{"compound": "Zr2O", "space_group": "#164", "method": "HISS", "cell volume per atom [Å3/atom]": 16}
{"compound": "YKSTe", "space_group": "R3m", "method": "r2SCAN", "formation energy from the elements [eV atom⁻¹]": -1.9}
{"compound": "LiFeF6", "space_group": "#149", "method": "r2SCAN", "magnetic moment [μB per atom]": 0.4}
{"compound": "M-type LuTaO4", "system": "uniaxial [001] strain of -0.5%", "method": "r2SCAN", "cell volume per atom [Å3/atom]": 12, "measured": "unstrained LuTaO4 (P2/c): volume = 11.92 Å³/atom (diffraction)"}
{"compound": "HfNbC2", "space_group": "#59", "method": "r²SCAN+SOC", "density of states N(E) averaged over approximately E_F ± 0.2 eV [states/eV per atom]": 0.292}
{"compound": "SrSc2ZrO6", "space_group": "#164", "method": "r2SCAN", "remark": "doubtful: two programs disagree under PBEsol", "Grüneisen parameter at 300 K": 1.553}
{"compound": "Mo2GeSi3", "space_group": "P4/nmm", "method": "HISS", "density of states N(E) averaged over approximately E_F ± 0.4 eV [states/eV per atom]": 0.052}
{"compound": "NiO2F", "space_group": "#20", "method": "PET-OMat-S (machine-learned potential)", "lowest optical phonon frequency at Γ (imaginary shown as negative) [cm-1]": 105.5}